DFT results

[PBEsol] TiS (P63/mmc), Gd substituting for Ti, 1 in 18: DOS within ~0.4 eV of EF = 0.610 states/eV per atom, spin polarization near the Fermi level = -2.19 %, net spin magnetisation per cell = 7.043 Bohr magnetons, max. atomic spin moment ms = 6.833 Bohr magnetons
[r2SCAN] damiaoite (In₂Pt), As at the Pt position, 1 in 8: DOS within ~0.4 eV of EF = 0.310 states/eV per atom
[v2-sregTM] AlO₄W (Cmmm, No. 65), Lu at the W position, 12.5% Lu: DOS within ~0.4 eV of EF = 0.059 states/eV per atom
[LDA] L12 Fe3Pt (Pm-3m): DOS within ~0.4 eV of EF = 1.570 states/eV per atom, spin polarization near the Fermi level = -0.28 %, max. atomic spin moment ms = 2.308 Bohr magnetons [experiment: ordered moment = 2.7 μB (for Fe)]
[WC] Al₄CaPt (P2₁/m, No. 11), In at the Al position (4-fold site), 1 in 16: DOS within ~0.4 eV of EF = 0.325 states/eV per atom
[PBEsol+D3] InSn5GaBi (P4/mmm): DOS within ~0.4 eV of EF = 0.546 states/eV per atom
[vdW-DF3-opt2] La2Ir5B4 (Fmmm): DOS within ~0.4 eV of EF = 0.284 states/eV per atom
[PBEsol] NiSn₂Y₆ (P6̄2m, No. 189), neutral Y vacancy (14-fold site), 27-atom cell: DOS within ~0.4 eV of EF = 1.115 states/eV per atom
[PBEsol] Ag₂MnSbSe₄ (Pmn2₁, No. 31), neutral Sb vacancy, 32-atom cell: DOS within ~0.4 eV of EF = 0.361 states/eV per atom, spin polarization near the Fermi level = 77.13 %, net spin magnetisation per cell = 13 Bohr magnetons, max. atomic spin moment ms = 3.494 Bohr magnetons
[r2SCAN] HfNi₂Si₂Ti (Amm2, No. 38): DOS within ~0.4 eV of EF = 0.595 states/eV per atom
[r2SCAN+rVV10] Ti2GaN (P63/mmc), Ru substituting for Ga, 1 in 8: DOS within ~0.4 eV of EF = 0.416 states/eV per atom
[HSE06] Al₃Cu₂Ru (P4/mmm, No. 123), neutral Al vacancy (8-fold site), 24-atom cell (remark: doubtful): DOS within ~0.4 eV of EF = 0.205 states/eV per atom
[r2SCAN] Ti3Nb2C2N3 (I4/mmm), P substituting for N (next to 2 Nb and 4 Ti), 1 in 15: DOS within ~0.4 eV of EF = 0.372 states/eV per atom
[PBEsol] ScPtZn (Cmcm), neutral Pt-on-Sc antisite, 36-atom cell: DOS within ~0.4 eV of EF = 0.500 states/eV per atom
[optB86b-vdW] BiPdPt₈Sc₂ (I4/mmm, No. 139), far pair: DOS within ~0.4 eV of EF = 0.527 states/eV per atom
[PBEsol] TaNi6Zn (P4/mmm), neutral Ta vacancy, 32-atom cell: DOS within ~0.4 eV of EF = 1.049 states/eV per atom, spin polarization near the Fermi level = -30.33 %, net spin magnetisation per cell = 5.5 Bohr magnetons, max. atomic spin moment ms = 0.360 Bohr magnetons